First-principles data

rhombohedral HfZrSiP [R3m, no. 160], constrained to the HfZrAsP lattice | HSE | calculated band gap E_g 0.00 eV
Ba3In2O6 [I4/mmm] | r²SCAN+D3(BJ)-ATM | calculated band gap E_g 1.36 eV; vs experiment: band gap = 2.8 eV (tetragonal, powder)
rhombohedral zirconium disulfide [R-3m, no. 166], (0001) plane strained biaxially by +2% | LDA | calculated band gap E_g 0.77 eV; vs experiment: unstrained ZrS2 (P-3m1): band gap = 1.78 eV (single crystal, optical absorption)
Al2SeSCl2 [P-1] | HSE12+SOC | calculated band gap E_g 5.08 eV
molybdenum(VI) oxide-II [P2_1/m, no. 11] | HISS+SOC | calculated band gap E_g 3.91 eV; vs experiment: MoO3 (orthorhombic alpha-MoO3, Pnma): band gap = 3.2 eV
trigonal KLiCdS2 [P3m1, no. 156] | LDA | calculated band gap E_g 1.36 eV
orthorhombic Ti3Ge [Cmcm, no. 63] | HSE | calculated band gap E_g 0.00 eV
rhombohedral CoPdGe4 [R-3m, no. 166], (0001) plane strained biaxially by -1% | r²SCAN | calculated band gap E_g 0.00 eV
rhombohedral Y6MoO12 [R-3, no. 148], strained +1.5% in shear between [11-20] and [1-100] | DD-RSH-CAM+SOC | calculated band gap E_g 4.77 eV
orthorhombic Sr2ZnO3 [Immm, no. 71], constrained to the Ca2ZnO3 lattice | GW (G0W0@r²SCAN) | calculated band gap E_g 4.91 eV
cubic WPt3 [Pm-3m, no. 221] | OFR2 | calculated band gap E_g 0.00 eV
CsRb2AgF4 [Imm2] | LDA | calculated band gap E_g 2.04 eV